Simulation summary

crystal & space group & case & functional & remark & result & measured \\
\hline
rutile ZnF$_2$ & No. 136 & - & DFT (r2SCAN) & - & mass density 4.937 g/cm^3; mean NN distance 2.018 Å; a-axis lattice constant 4.707 Å; c-axis lattice parameter 3.138 Å; average distance from the Zn site to its 6 nearest neighbors 2.036 Å & density 4.95 g/cm³ (tetragonal), a = 4.704, c = 3.134 Å (293 K, diffraction) \\
FeO & Fm-3m & +1% biaxial strain in the (001) plane & DFT (LDA) & - & mass density 6.502 g/cm^3; mean NN distance 2.063 Å; shortest O nearest-neighbour distance 2.063 Å; maximum first-shell O–neighbour separation r$_{max}$ 2.109 Å; strain along the (001) plane normal -1.222 % & unstrained FeO (rock-salt, Fm-3m): density 5.87 g/cm³ (298 K, wuestite Fe_xO, nominally FeO, X-ray density) \\
B2 MgAu & Pm-3m & - & DFT (PBE) & - & mass density 10.17 g/cm^3; mean NN distance 2.863 Å; a-axis lattice constant 3.306 Å; average distance from the Au site to its 8 nearest neighbors 2.863 Å & a = 3.266 Å (CsCl type (B2)) \\
orthorhombic Ba$_3$HfZr$_2$O$_9$ & No. 65 & - & DFT (r2SCAN) & - & mass density 6.889 g/cm^3; mean NN distance 2.262 Å; a-axis lattice constant 5.929 Å; b lattice parameter 17.79 Å; c-axis lattice parameter 4.192 Å; average distance from the Zr site to its 6 nearest neighbors 2.102 Å & - \\
orthorhombic SrF$_2$ & No. 26 & - & DFT (PBE) & - & mass density 3.905 g/cm^3; mean NN distance 2.441 Å; a-axis lattice constant 3.760 Å; b lattice parameter 4.429 Å; c-axis lattice parameter 6.416 Å; shortest Sr nearest-neighbor distance 2.372 Å & SrF2 (Fm-3m): density 4.24 g/cm³ (theoretical full density) \\
SbNbO4 & Cmmm & - & DFT (PBEsol) & - & mass density 5.841 g/cm^3; mean NN distance 2.023 Å; a-axis lattice constant 7.008 Å; b lattice parameter 7.123 Å; c-axis lattice parameter 3.174 Å; average distance from the Sb site to its 6 nearest neighbors 2.243 Å & SbNbO4 (stibiocolumbite, Pna21): density 5.68 g/cm³ (calculated from unit cell, X-ray) \\
BiPO5 & Cc & - & DFT (PBE) & - & mass density 5.143 g/cm^3; mean NN distance 1.614 Å; a-axis lattice constant 5.214 Å; b lattice parameter 17.96 Å; c-axis lattice parameter 4.548 Å; β (conventional cell) 104.0 deg & - \\
cubic Fe & No. 225 & - & DFT (PBEsol) & doubtful & mass density 9.415 g/cm^3; mean NN distance 2.406 Å; a-axis lattice constant 3.403 Å; average distance from the Fe site to its 12 nearest neighbors 2.406 Å & Fe (Fm-3m): a = 3.577 Å (nanostructure); Fe (α, bcc, Im-3m): density 7.87 g/cm³ (298 K) \\
orthorhombic Ga$_3$PAsSb & No. 44 & - & DFT (r2SCAN) & - & mass density 5.085 g/cm^3; mean NN distance 2.462 Å; a-axis lattice constant 4.068 Å; b lattice parameter 4.069 Å; c-axis lattice parameter 17.23 Å; average distance from the Ga site to its 4 nearest neighbors 2.492 Å & - \\
monoclinic Al$_2$Ga$_2$PAs$_3$ & No. 8 & - & DFT (PBEsol) & - & mass density 4.209 g/cm^3; mean NN distance 2.411 Å; a-axis lattice constant 13.17 Å; b lattice parameter 3.971 Å; c-axis lattice parameter 6.880 Å; β (conventional cell) 100.0 deg & - \\
orthorhombic ordered CuCl$_{0.5}$Br$_{0.5}$ & No. 38 & - & DFT (PBEsol) & - & mass density 5.896 g/cm^3; mean NN distance 2.507 Å; a-axis lattice constant 3.457 Å; b lattice parameter 3.504 Å; c-axis lattice parameter 11.28 Å; average first-shell bond length around the Cu site 2.704 Å & - \\
Li2CuAs & Fm-3m & - & DFT (LDA) & - & mass density 5.106 g/cm^3; mean NN distance 2.525 Å; a-axis lattice constant 5.830 Å; average distance from the Cu site to its 8 nearest neighbors 2.525 Å & - \\